Formula, Symmetry, System, experimental value, Functional, Volume [A^3/atom]
CuO3Y, "R-3c, No. 167", -, -, LDA, 10
ordered NbW0.5Mo0.5, "P4/mmm, No. 123", -, -, mBEEF, 16
B33 HfNi, -, -, -, PET-OMAD-S (machine-learned potential), 16
Al2CuTi, "Fm-3m, No. 225", -, -, N12, 15
Ag4AsBa2Ca2P3, "Cm, No. 8", -, -, HISS+SOC, 24
K2O8PbSe2, "R-3m, No. 166", -0.8% biaxial strain parallel to (11-20), -, PBEsol, 15
RbIn4, I4/mmm, -, -, PBEsol, 30
CaGe2PtZn, "I-4m2, No. 119", -, -, r2SCAN, 19
AlH5Rb2, "P4/mmm, No. 123", -, -, HSE12, 17
Ge4TiV, "C2/m, No. 12", -, -, BEEF-vdW, 16
Cl4Cs2F2Ge, "I4/mmm, No. 139", +2% biaxial strain parallel to (001), -, PBEsol, 28
Al4Co6TiZr, "I4/mmm, No. 139", -, -, PBEsol, 12
CaSe4Sn3, "Pm-3m, No. 221", -, -, HISS, 27
Se2Te4Zr3, "Cm, No. 8", -, -, r²SCAN+rVV10, 29
Al4CaCuGe2, "R-3m, No. 166", -, -, PET-OMat-S (machine-learned potential), 20
PtSnTe4, "P2/m, No. 10", -, -, LDA, 27
Al2CuNi, "P-6m2, No. 187", -, -, r²SCAN+rVV10, 13
CdHg4Se3Te2, "Imm2, No. 44", -0.8% biaxial strain parallel to (001), -, HSE06, 32
AgHfPdPt, "Pmmm, No. 47", -, -, PBEsol, 16
CdO6PtSn2, "Cmmm, No. 65", -0.75% [001] uniaxial strain, -, r2SCAN, 13
Ga2LaSc, "P4/mmm, No. 123", -, -, BEEF-vdW, 23
NbSi2Ti2, "P4/mbm, No. 127", -, -, r²SCAN+SOC, 15
SiO2 (silicon dioxide), "P6_322, No. 182", +1.6% [0001] uniaxial strain, unstrained SiO2 (P3221): volume = 12.56 Å³/atom (diffraction), PBEsol, 16
WOCl4 (tungsten(VI) oxytetrachloride), "I4, No. 79", +1% biaxial strain parallel to (001), unstrained WOCl4 (I4): volume = 23.94 Å³/atom (diffraction), rVV10, 24